{"compound": "ZnY2BaO5", "space_group": "Pnma", "method": "DFT-LDA", "formation energy [eV per atom]": -3.25}
{"compound": "Na2CdGe2Se6", "space_group": "Cc", "method": "LAK", "formation energy [eV per atom]": -0.72}
{"compound": "monoclinic Sn5Cu6", "method": "AM05", "volume [Å³ per atom]": 17.4, "observed": "volume = 17.78 Å³/atom (diffraction)"}
{"compound": "kesterite Cu2ZnGeS4", "space_group": "I-4", "method": "vdW-DF3-opt2", "formation energy [eV per atom]": -0.50}
{"compound": "rock-salt KBr", "space_group": "Fm-3m", "method": "r2SCANh", "formation energy [eV per atom]": -2.01, "observed": "formation enthalpy = -393.8 kJ/mol (single crystal, 298.15 K, solution calorimetry)"}
{"compound": "Rb2In2Te6O16", "space_group": "P-1", "method": "GGA-PBE", "lattice constant a [Å]": 5.865, "lattice constant b [Å]": 7.791, "lattice constant c [Å]": 11.311, "cell angle α [degrees]": 79.37, "cell angle β [degrees]": 89.63, "cell angle γ [degrees]": 71.85}
{"compound": "YNiAl2", "space_group": "Cmcm", "method": "PBE0", "formation energy [eV per atom]": -0.72}
{"compound": "LaSbS2Br2", "space_group": "P2_1/c", "method": "revPBE+D3", "formation energy [eV per atom]": -1.38}